Calculations on F1 K5 O13 Si4 Y2 in P21/m with r²SCAN yield a conduction-band density-of-states effective mass of 0.54 m_e, an electron effective density of states (Nc) at room temperature of 9.9e+18 per cm³, a gap to the next-higher conduction band of 0.37 eV, an effective mass of a hole (m*_h) of 3.8 m_e, a hole DOS effective mass of 6.0 m_e and an effective density of states for holes at room temperature of 3.7e+20 per cm³.
Calculations on rock-salt AgF in Fm-3m with r²SCAN yield a 4d orbital population per Ag atom (occupied states) of 9.9, a barycentre of the filled part of the Ag 4d band referenced to the Fermi energy of -1.31 eV, a 2p orbital population per F atom (occupied states) of 5.7 and a barycentre of the filled part of the F 2p band referenced to the Fermi energy of -4.15 eV.
Calculations on Ag1 Au5 Mg3 in P63/mcm with r²SCAN yield a d_NN(Mg–Au) of 2.67 Å, a NN Ag–Ag separation of 2.83 Å and a NN Au–Au separation of 2.83 Å.
Calculations on Ca1 Cl5 Co1 K1 in C2/c with r2SCAN+U+rVV10 yield a calculated smallest direct gap of 3.81 eV.
With r²SCAN, we obtain for Cu1 Ni1 Rh1 Ta1 in I-4m2 an ε″ (interband, 0.5 eV) of 5.9, an ε″ (interband, 0.75 eV) of 7.6, an ε″ (interband, 1 eV) of 21, an ε″ (interband, 1.25 eV) of 36, an ε″ (interband, 1.5 eV) of 28 and an ε″ (interband, 2 eV) of 26.
Experiment gives Co2TiAl (Fm-3m) a saturation moment per atom of 0.185 μB. With r²SCAN, we obtain for L21 Co2TiAl a net spin moment of 0.0 Bohr magnetons per atom.
Calculations on Fr4TiSe4 in I-42m with HSE06 yield a calculated band-gap energy of 3.1 eV.
Calculations on Hf2 In1 Nb1 in P4/mmm with r²SCAN yield a 5d orbital population per Hf atom (occupied states) of 3.0, a barycentre of the filled part of the Hf 5d band referenced to the Fermi energy of -1.50 eV, a 4d orbital population per Nb atom (occupied states) of 4.4, a barycentre of the filled part of the Nb 4d band referenced to the Fermi energy of -1.26 eV, a 5s orbital population per In atom (occupied states) of 1.1 and a barycentre of the filled part of the In 5s band referenced to the Fermi energy of -6.03 eV.
Calculations on Ga1 Mg2 Sn3 in P4/mmm with r²SCAN yield a mean atomic volume of 23 A^3/atom.
Calculations on C4 Hf4 Zr1 in I4/m with r²SCAN yield a 5d orbital population per Hf atom (occupied states) of 2.8, a 4d orbital population per Zr atom (occupied states) of 2.8, a barycentre of the filled part of the Zr 4d band referenced to the Fermi energy of -2.71 eV, a 2p orbital population per C atom (occupied states) of 3.4 and a barycentre of the filled part of the C 2p band referenced to the Fermi energy of -3.19 eV.
With r2SCAN+rVV10, we obtain for Ag1 Cl2 Rb1 in Cmcm a 4p orbital population per Rb atom (occupied states) of 6.0, a mean energy of the filled rubidium 4p states measured from the valence band edge of -9.81 eV, a 4d orbital population per Ag atom (occupied states) of 9.9, a mean energy of the filled silver 4d states measured from the valence band edge of -2.09 eV, a 3p orbital population per Cl atom (occupied states) of 5.7 and a mean energy of the filled chlorine 3p states measured from the valence band edge of -2.58 eV.
With r²SCAN, we obtain for As2 O7 Sr1 Zn1 in P21/c an electron effective mass along an axis tilted 32 degrees from [101] of 0.43 m_e, a m_e* along b of 0.45 m_e and an electron effective mass along an axis tilted 18 degrees from [10−1] of 0.47 m_e.
With r2SCAN shifted to the HSE06 gap, we obtain for SrAgScSe3 in C2/m a calculated offset of the absorption onset above the band gap of 0.90 eV, a direct-transition absorption onset at α = 10 × 10⁴ cm⁻¹ of 2.64 eV, an α at 589 nm (direct transitions only) of 1.2 per μm and an ideal solar cell efficiency for a 0.5 μm thick absorber with direct absorption only of 13.5 %.
Calculations on Ag1 Br4 Ir1 in C2/m with r2SCAN+rVV10 yield a hole DOS effective mass of 1.2 m_e, an effective density of states for holes at room temperature of 3.3e+19 per cm³ and a VB1–VB2 splitting of 0.64 eV.
Calculations on C24H10Br2F8N4 in P-1 with r2SCAN+rVV10 yield a conduction-band effective mass of 15.00 m_e.
With r²SCAN, we obtain for NiIr in C2/m a density of states at the Fermi energy including spin-orbit interaction of 1.06 per eV per atom and a cohesive energy with SOC of 5.46 eV atom⁻¹.
With r²SCAN, we obtain for Ni4 Rh3 Zn1 in I4/mmm an ε″ (interband, 3 eV) of 13 and an ε″ (interband, 5 eV) of 5.1.
With r2SCAN+rVV10, we obtain for Br5 Cu1 Sn1 Tl2 in Cmc21 a mean Bader atomic volume of thallium of 29.8 Å3, a mean Bader atomic volume of copper of 15.6 Å3, a mean Bader atomic volume of tin of 24.5 Å3 and a mean Bader atomic volume of bromine of 34.2 Å3.
With r2SCAN+rVV10, we obtain for C16H22Cl6F2N2Sn in P-1 a mean Bader atomic volume of nitrogen of 10.0 Å3, a mean Bader atomic volume of hydrogen of 5.7 Å3, a mean Bader atomic volume of tin of 12.4 Å3, a mean Bader atomic volume of carbon of 9.9 Å3, a mean Bader atomic volume of chlorine of 32.2 Å3 and a mean Bader atomic volume of fluorine of 16.9 Å3.
Calculations on ordered Fe3Ge0.5Si0.5 in P4/mmm with r²SCAN yield a real part of the dielectric constant at a wavelength of 633 nm of -6.6 and an imaginary dielectric function ε_2(633 nm) of 26.
Calculations on Pt1 Rh1 Sc2 in P4/mmm with r²SCAN yield a bare Drude plasma energy of 6.38 eV, a lowest of the three principal unscreened plasma energies of 5.76 eV, an energy of the lowest-lying plasmon of 11.57 eV, a plasmonic FOM (−Re ε/Im ε) at 633 nm of 0.81, a solar absorptance α_s (opaque) of 37 % and a T_vis of a 10 nm film of 54 %.
Calculations on Y6Si2C in P21/c with r²SCAN yield a logarithmic volume derivative of the magnetic moment of -0.40 and a bulk modulus of elasticity of 63.8 GPa.
Calculations on O3 S1 Sr1 in Pnma with r²SCAN yield a conduction-band effective mass of 1.70 m_e.
Calculations on Zr4Ge3Si in Pm with r²SCAN yield a silicon electric field gradient (V_zz) of -2.55 ×10²¹ V/m² and a η_Q(Si) of 0.31.
With r²SCAN, we obtain for Ga2 Hf1 Ru3 in P-3m1 a hafnium electric field gradient (V_zz) of 4.49 ×10²¹ V/m², a η_Q(Hf) of 0.00, a magnitude of the Hf quadrupole coupling constant of 366 MHz, a highest NQR transition frequency for Hf of 78.3 MHz, a gallium electric field gradient (V_zz) of -0.09 ×10²¹ V/m² and a η_Q(Ga) of 0.00.
With r2SCAN+rVV10, we obtain for C12H20N6O2 in P-1 an elastic constant C44 of 8.4 GPa, an elastic constant C55 of 3.9 GPa, an elastic constant C66 of 9.4 GPa, an elastic constant C14 of -2.0 GPa, an elastic constant C15 of -3.3 GPa and an elastic constant C16 of 5.7 GPa.
Calculations on Al1 Cu2 in I4/mmm with r²SCAN yield a worst-axis ρ_0λ of 13.1 ×10⁻¹⁶ Ω m².
Calculations on Cu3 F7 Zn1 in R3m with r2SCAN+U yield a magnitude of the Zn quadrupole coupling constant of 22.4 MHz and a highest NQR transition frequency for Zn of 6.72 MHz.
Calculations on O3 Sn2 in R-3 with r2SCAN+rVV10 yield a conduction-band effective mass of 1.00 m_e.
With r²SCAN, we obtain for Au5 Ga1 in Cmmm a 5d orbital population per Au atom (occupied states) of 9.7, a barycentre of the filled part of the Au 5d band referenced to the Fermi energy of -4.62 eV, a 4s orbital population per Ga atom (occupied states) of 1.5, a barycentre of the filled part of the Ga 4s band referenced to the Fermi energy of -6.48 eV, a 4p orbital population per Ga atom (occupied states) of 2.4 and a barycentre of the filled part of the Ga 4p band referenced to the Fermi energy of -4.52 eV.
Calculations on As4 Ca2 Ni1 Pd3 in P-4m2 with r²SCAN yield a d_NN(Pd–As) of 2.45 Å, a d_NN(Ni–As) of 2.49 Å and a d_NN(Ca–As) of 3.24 Å.
With r²SCAN, we obtain for Co2 Hf2 Si3 Zr1 in Cmcm a net spin moment of 0.2 Bohr magnetons per atom.